Compound & Space group & System & Method & Calculated smallest direct gap [eV] & measured \\
\hline
Hg2ZnSe3 & C2 & - & r2SCAN+D3(BJ) & 1.134 & - \\
LiAgO & I4/mmm & - & revPBE+D3(BJ)+U & 1.723 & - \\
CdZnS2 & P-4m2 & -4.5% uniaxial strain along [100], other dimensions held & HSE06@PBE & 2.328 & - \\
ZrSnS4 & - & sheet & PBE & 0.821 & - \\
BaCaTi2O6 & P4mm & -1.5% biaxial strain in the (001) plane & GW (G0W0@PBE) & 4.197 & - \\
Ba2CaWS6 & I4/m & - & HSE06@PBE & 1.404 & - \\
MoSeTe & P-6m2 & - & LDA & 0.602 & - \\
GeSiO4 & C2 & - & HSE06@PBE & 6.220 & - \\
CuAu-ordered InGaP2 & - & - & HSE06 & 1.883 & Ga0.5In0.5P (alloy, F-43m): band gap 1.9 eV (298 K, direct, disordered, lattice-matched to GaAs, spectroscopic ellipsometry) \\
MgGeN2 & P3m1 & - & GW (G0W0@PBE) & 1.284 & MgGeN2 (Pna21): band gap 4.28 eV (film, optical transmittance) \\
HfZrGe2O8 & I-4 & -1.5% biaxial strain in the (001) plane & PBE & 4.472 & - \\
WMoO6 & P4cc & at 5 GPa & HSE06@PBE & 2.562 & - \\
InGaTe2 & - & sheet & PBE0@PBE & 2.655 & - \\
Ba4PbSn5O15 & P4/mmm & - & LDA & 1.770 & - \\
YGaAl2N4 & P-42m & +3.6% shear strain between [110] and [001] & HSE06@PBE & 3.728 & - \\
Ag3AuI4 & P3m1 & -1.5% biaxial strain in the (0001) plane, other dimensions held & PBE0@PBE & 2.506 & - \\